Calculated properties

T2-phase Ta5GeB2(001) slab
functional: BEEF-vdW, on RPBE's structures
CO adsorption energy (BEEF-vdW): -3.21 eV

cubic ordered Hf0.75Zr0.25C (space group No. 221)
functional: r2SCAN
formation enthalpy: -1.06 eV atom⁻¹

orthorhombic Sr2Zn3 (space group No. 71)
functional: r2SCAN
bulk modulus K: 32 GPa

CdZn2Te3 (space group Cc), (010) surface
functional: HSE06, as a correction to r2SCAN+rVV10
IP (HSE06): 5.61 eV
HSE06 electron affinity of the most stable surface: 3.47 eV

orthorhombic Hf2NbAl(110) slab (space group No. 63)
functional: r2SCAN
surface energy: 1.97 J/m^2

cubic PuGe3 (space group No. 221)
functional: r2SCAN
maximum local moment m_max: 4.86 Bohr magnetons
spontaneous magnetization: 0.00 T
abs((N_↑ − N_↓)/(N_↑ + N_↓)) at E_F: 0.00 %
min(E_non-FM) − E_FM: -123 meV per magnetic atom

tetragonal Ag8Bi7NbF32 (space group No. 139)
functional: r2SCAN0
V/N: 14.8 Å3/atom

Rb2TiO3 (space group Cmce)
functional: r2SCAN+rVV10
theoretical energy band gap: 4.47 eV

cubic Fe10AlB3 (space group No. 225)
functional: r2SCAN
maximum local moment m_max: 2.58 Bohr magnetons
spontaneous magnetization: 1.81 T
abs((N_↑ − N_↓)/(N_↑ + N_↓)) at E_F: 30 %
min(E_non-FM) − E_FM: 181 meV per magnetic atom

tetragonal CrPd6Te2(001) slab (space group No. 107)
functional: r2SCAN
surface energy: 0.37 J/m^2

rhombohedral Hf6Al7 (space group No. 166)
functional: r2SCAN
formation enthalpy: -0.49 eV atom⁻¹

orthorhombic perovskite lanthanum gallate
functional: r2SCAN0
theoretical energy band gap: 6.84 eV
experiment: band gap 4.4 eV (orthorhombic perovskite)

orthorhombic SrPb3S4 (space group No. 65)
functional: r2SCAN+rVV10
theoretical smallest direct band-gap energy E_g,dir: 0.97 eV

monoclinic Sr6Ge2O (space group No. 14)
functional: HSE06
theoretical energy band gap: 0.66 eV

rhombohedral Bi15Zr16SbO56 (space group No. 166)
functional: r2SCAN
volumetric mass density: 7.43 g/cc
E_coh: 5.81 eV atom⁻¹

orthorhombic KPd5As3 (space group No. 63), interstitial hydrogen atom (H_i)
functional: r2SCAN
net cell magnetic moment change ΔM for one added H atom: 0.00 Bohr magnetons

cubic Gd3AlO(100) slab (space group No. 221)
functional: r2SCAN
remark: on the Gd2O side of (100), next to Gd
r2SCAN activation energy for dissociation of adsorbed H2: 0.26 eV
energy of dissociatively adsorbed H2 with adjacent fragments, using the r²SCAN functional: -1.13 eV
r2SCAN TS energy for H2 dissociation relative to the gas-phase molecule and clean surface: 0.00 eV

tetragonal Ba3Ir2Zn7 (space group No. 139)
functional: r2SCAN+rVV10
particle elongation (Gibbs–Wulff construction): 1
flatness of the equilibrium crystal shape: 1.746
relative area of the most exposed facet family in the Wulff construction: 45 %
mean surface energy of the equilibrium morphology: 0.73 J/m^2
5 nm particle formation energy: -0.107 eV atom⁻¹
sphericity of the Wulff shape: 0.86

hexagonal MnPdGe (space group No. 189)
functional: r2SCAN
bulk modulus K: 119 GPa

cubic ordered Ge0.125Si0.875(311) slab (space group No. 215)
functional: r2SCAN+rVV10
surface energy: 1.58 J/m^2

Mn5Sn7 (space group I4mm), (110) surface
functional: r2SCAN
work function φ: 4.48 eV

rhombohedral Pb3(AsO4)2 (lead(II) arsenate) (space group No. 166)
functional: r2SCAN
V/N: 14.5 Å3/atom
experiment: Pb3(AsO4)2 (P21/c): volume 15.04 Å³/atom (diffraction)

inverse trirutile Cr2WO6 (space group P42/mnm), (110) surface
functional: r2SCAN
E_ads(H) on an anion: -0.43 eV

trigonal ordered GaSe0.5S0.5 (space group No. 156)
functional: an optimally tuned hybrid (PBE-based, with a spin-orbit correction)
min. direct gap minus E_g (optimally tuned hybrid DFT): 0.84 eV

L12 zirconium trialuminide
functional: r2SCAN
volumetric mass density: 4.19 g/cc
formation energy ΔE_cp relative to the most competing phases: 24 meV/atom
E_coh: 4.62 eV atom⁻¹
density of states at the Fermi energy: 0.42 per eV per atom
experiment: ZrAl3 (I4/mmm): density 4.098 g/cm³ (X-ray density)

orthorhombic Ag8Sn3VTe4S8 (space group No. 42)
functional: r2SCAN+rVV10
G: 11 GPa
Young's modulus (Y): 30 GPa

orthorhombic Sr2ZnS3(111) slab (space group No. 62)
functional: r2SCAN
surface energy: 0.65 J/m^2

Y2Al (space group Pnma), (101) surface
functional: r2SCAN
remark: on (101), next to Y
r2SCAN activation energy for dissociation of adsorbed CH4: 0.86 eV
r2SCAN E_act for surface dissociation of CH4 (gas-phase initial state): 0.60 eV
r2SCAN TS energy for CH4 dissociation relative to the gas-phase molecule and clean surface: 0.60 eV

orthorhombic YFeH4 (space group No. 63)
functional: r2SCAN+rVV10
theoretical energy band gap: 0.00 eV

CuAu-ordered Ga0.5Al0.5As(100) slab (space group No. 115)
functional: r2SCAN+rVV10
ionization potential (semilocal DFT): 5.37 eV
E_vac − E_CBM (semilocal DFT): 3.82 eV

face-centered cubic praseodymium
functional: r2SCAN
formation enthalpy: 0.01 eV atom⁻¹

orthorhombic Pb24O23Se (space group No. 38)
functional: HSE06+D3
V/N: 19.8 Å3/atom